Computed values

triclinic CuSe2Br6 [No. 2] (at 1 GPa) was studied in r2SCAN+D3(BJ), where its volume equals 27.6 Å³/atom.
Within LDA, Ni2Ge3Si [Aem2] is found to have a calculated band gap of 0.00 eV.
PuRh3 [Pm-3m] (+1% biaxial strain in the (110) plane) was studied in rVV10, where its volume equals 16.6 Å³/atom. Experiment gives unstrained PuRh3 (Pm-3m) a volume of 16.11 Å³/atom (diffraction).
tetragonal Pt4Co [No. 139] (spins alternating (001) planes) was studied in PBEsol, where its density of states within about 0.4 eV of the Fermi level equals 1.300 states/eV per atom, its largest spin moment on one atom equals 1.928 μB and its energy relative to the ferromagnetic start equals -45.80 meV per Co atom.
monoclinic AsNS2F6 [No. 12] (at 8 GPa) was studied in vdW-DF3-opt1, where its calculated band gap equals 1.48 eV.
Gd2Mn2O7 [C2/m] (on the lattice of Gd2Ti2O7) was studied in PBEsol, where its density of states within about 0.4 eV of the Fermi level equals 0.342 states/eV per atom, its spin polarisation near the Fermi level equals 92.24 % and its largest spin moment on one atom equals 6.819 μB.
tetragonal Zn8Au [No. 139] was studied in PBEsol, where its volume equals 14.3 Å³/atom.
tetragonal AlGaIn2O4 [No. 82] was studied in B1WC, where its calculated smallest direct gap equals 2.698 eV.
hexagonal TeO3 [No. 182] was studied in r²SCAN, where its lattice constant a equals 4.761 Å, its lattice constant c equals 4.444 Å, its density equals 6.686 g/cm³ and its mean distance to the nearest neighbour equals 1.925 Å. When TeO3 (α) is measured, the density is 5.08 g/cm³.
Within SG4, orthorhombic AlAu3Pd3Ni [No. 21] (remark: doubtful) is found to have a density of states within about 0.4 eV of the Fermi level of 0.546 states/eV per atom.
Within PET-MAD-S 1.6 (machine-learned potential), trigonal Mo4Al2Nb3 [No. 164] is found to have a volume of 16.3 Å³/atom.
Within HSE06, monoclinic Pb3Sb2O8 [No. 12] (+3% biaxial strain in the (001) plane) is found to have a calculated smallest direct gap of 3.304 eV.
trigonal PbCa2I6 [No. 162] was studied in HSE06+D3, where its lattice constant a equals 7.900 Å, its lattice constant c equals 7.147 Å, its density equals 4.508 g/cm³ and its mean distance to the nearest neighbour equals 3.156 Å.
Within PET-OMat-S (machine-learned potential), trigonal InAu2PdNi [No. 156] is found to have an elastic constant C44 of 27.63 GPa, a highest zone-centre vibration of the computed cell of 209.1 cm⁻¹, a Poisson's ratio (Hill average) of 0.413, a longitudinal speed of sound in a polycrystal of 3.454 km/s, a transverse speed of sound in a polycrystal of 1.330 km/s and an elastic Debye temperature of 170.6 K.
orthorhombic Zn4CdO5 [No. 71] (+4.5% uniaxial strain along [010]) was studied in r²SCAN, where its energy relative to the unstrained cell equals 7.719 meV/atom and its uniaxial stress, positive in tension equals 5.056 GPa.
tetragonal Ni5CoSi3 [No. 119] was studied in PET-OMat-S (machine-learned potential), where its shear modulus (Hill average) equals 63.29 GPa, its Young's modulus (Hill average) equals 169.8 GPa, its elastic constant C11 equals 266.5 GPa, its elastic constant C12 equals 131.4 GPa, its elastic constant C13 equals 138.0 GPa and its elastic constant C33 equals 258.9 GPa.
trigonal CuAu2Sc3 [No. 164] was studied in PBEsol, where its volume equals 18.2 Å³/atom.
Within HISS+SOC, triclinic AlSbSSe3 [No. 1] is found to have a volume of 29.3 Å³/atom.
Within r2SCAN+D3(BJ), monoclinic TiHf2Se4Te2 [No. 12] is found to have a calculated band gap of 0.00 eV.
PbZnS2O8 [P-3] (on the lattice of BaZnS2O8) was studied in r²SCAN, where its hole mass (harmonic mean over directions) equals 2.382 m_e.
tetragonal CuSr2O2Cl2 [No. 139] was studied in LDA, where its formation energy equals -2.55 eV/atom.
Within HSE06, rhombohedral GaCdPSe [No. 160] (remark: doubtful: it includes the strain energy of another functional's geometry) is found to have a formation energy of -0.54 eV/atom.
tetragonal SnCu5Si [No. 123] was studied in TPSS, where its calculated band gap equals 0.00 eV.
Within r²SCAN, monoclinic CuRhF6 [No. 8] (remark: doubtful: it includes the strain energy of another functional's geometry) is found to have a formation energy of -1.69 eV/atom.
Within LDA, C2H6ISb [Pbca] (remark: doubtful: it includes the strain energy of another functional's geometry) is found to have a formation energy of -0.20 eV/atom.
W3Se3S2Te [Cm] was studied in GFN1-xTB (tight binding) (remark: doubtful: it relaxed to a cell whose proportions differ from the given one's by over 8%), where its hole mass (harmonic mean over directions) equals 0.540 m_e.
tetragonal Ni2B [No. 140] was studied in AM05, where its density of states within about 0.2 eV of the Fermi level equals 0.617 states/eV per atom.
Within r2SCANh, orthorhombic Bi2AlGa [No. 25] (-3% biaxial strain in the (001) plane) is found to have a calculated band gap of 0.18 eV.
Within SevenNet-l3i5+D3(BJ) (machine-learned potential), tetragonal NbLuO4 [No. 141] is found to have an elastic constant C44 of 9.89 GPa, a Poisson's ratio (Hill average) of 0.401, a longitudinal speed of sound in a polycrystal of 5.143 km/s, a transverse speed of sound in a polycrystal of 2.087 km/s and an elastic Debye temperature of 291.6 K.
monoclinic Zn2HgCdS3Se [No. 8] was studied in HSE06, where its calculated smallest direct gap equals 1.785 eV and its hole mass (harmonic mean over directions) equals 0.357 m_e.
Within PET-MAD-S 1.6 (machine-learned potential), rhombohedral Sn2CdCa4 [No. 166] (at 6 GPa) is found to have a volume of 27.4 Å³/atom.
V2PdAuS4 [P-31m] was studied in PBEsol+DMFT, where its largest lasting moment of a d shell in the paramagnet equals 0.243 μB, its largest instantaneous moment of a d shell equals 1.813 μB and its mass enhancement of the quasiparticles equals 1.272.